Computed values

orthorhombic perovskite samarium ferrite by B3LYP → mean atomic volume 12.0 Å3/atom [measured: volume = 11.64 Å³/atom (296 K, diffraction)]
Td-tungsten(IV) telluride by OFR2 → ΔHf -0.12 eV atom⁻¹ [measured: formation enthalpy = -38 kJ/mol (single crystal, 298.15 K, fluorine combustion calorimetry)]
rock-salt BaSe in Fm-3m by rev-vdW-DF2 → cell length a 6.599 angstrom [measured: a = 6.62 Å (rock-salt)]
Cu in Fm-3m by r2SCAN+D3 → bulk elastic modulus 176 GPa [measured: bulk modulus = 137 GPa]
indium sesquitelluride in No. 44 by AM05 → calculated direct gap Eg^dir 0.21 eV [measured: In2Te3 (F-43m): smallest direct gap = 1.14 eV (298 K)]
La3Ni in No. 62 by HSEsol → mean atomic volume 29.5 Å3/atom
Sr2SnS3F2 in Pnma by PBE → calculated band gap Eg 2.05 eV [measured: Sr2SnS3F2 (orthorhombic): band gap = 3.06 eV]
chromous sulfide in No. 15 by SCAN (remark: in its own antiferromagnetic order) → net magnetic moment μ 0.00 μB per atom
alpha-thorium dicarbide by r2SCAN-L → cell length a 6.737 angstrom, unit-cell edge length b 4.249 angstrom, length of lattice vector c 6.742 angstrom, ∠(a, c) 103.49 ° [measured: a = 6.691, b = 4.231, c = 6.744 Å (monoclinic C2/c, powder, on the paper's own axes)]
rock-salt sodium fluoride by B3LYP → calculated direct gap Eg^dir 8.65 eV [measured: band gap = 11.5 eV]
Sc5Sn3 in P63/mcm by PBE0 → ΔHf -0.75 eV atom⁻¹
tricesium arsenide in No. 185 by HSE06 → cell length a 10.954 angstrom, length of lattice vector c 11.300 angstrom [measured: a = 10.783, c = 11.147 Å (single crystal, 293 K, single-crystal X-ray diffraction)]
alpha-dimanganese silicate by PBE0 (remark: in its own antiferromagnetic order) → net magnetic moment μ 0.00 μB per atom
orthorhombic zinc monoantimonide in No. 61 by r2SCAN → cell length a 6.220 angstrom, unit-cell edge length b 7.729 angstrom, length of lattice vector c 8.138 angstrom [measured: a = 6.218, b = 7.741, c = 8.115 Å (diffraction, on the paper's own axes)]
L21 Ru2SnTi by r2SCAN+rVV10, corrected for spin-orbit coupling → ΔHf -0.67 eV atom⁻¹
calcium magnesium silicide in No. 62 by revTPSS → cell length a 7.434 angstrom, unit-cell edge length b 4.422 angstrom, length of lattice vector c 8.280 angstrom [measured: a = 7.476, b = 4.426, c = 8.301 Å (powder XRD, on the paper's own axes)]
cubic sodium chlorate by PET-MAD (a learned potential that was trained on r2SCAN), at its own relaxed structure and not DFT's → mean atomic volume 13.9 Å3/atom [measured: volume = 14.24 Å³/atom (diffraction)]
orthopyroxene-type manganese metagermanate by vdW-DF3-opt2 → cell length a 5.475 angstrom, unit-cell edge length b 19.336 angstrom, length of lattice vector c 9.253 angstrom [measured: a = 5.477, b = 19.267, c = 9.248 Å (diffraction, on the paper's own axes)]
Swarts reagent in No. 40 by r2SCAN-L → mean atomic volume 16.6 Å3/atom [measured: volume = 16.76 Å³/atom (diffraction)]
double hexagonal close-packed lanthanum metal by vdW-DF2 → mean atomic volume 40.9 Å3/atom [measured: volume = 37.42 Å³/atom (diffraction)]
BrCsI2Pb in No. 62 by r2SCAN+D3 → cell length a 8.978 angstrom, unit-cell edge length b 11.625 angstrom, length of lattice vector c 8.605 angstrom
B2 IrSc by r2SCAN+rVV10 → cell length a 3.202 angstrom [measured: a = 3.206 Å (diffraction)]
cubic caesium lead chloride by PBE → calculated band gap Eg 2.22 eV
melilite-type dicalcium magnesium disilicate by r2SCAN0 → ΔHf -3.27 eV atom⁻¹ [measured: formation enthalpy = -3877.2 kJ/mol, or -3.3487 eV/atom (akermanite, 298 K)]